Simulation summary

Formula, Symmetry, Case, Method, Result, experiment
BaSi2, P6/mmm, -, hybrid DFT (HSE06), mean atomic volume 24.6 Å^3/atom, volume 26.87 Å³/atom (diffraction)
LaYOs4, Pmma, 2 + 2 superlattice, DFT-PBEsol, θ_D from the mean sound velocity 172.9 K, -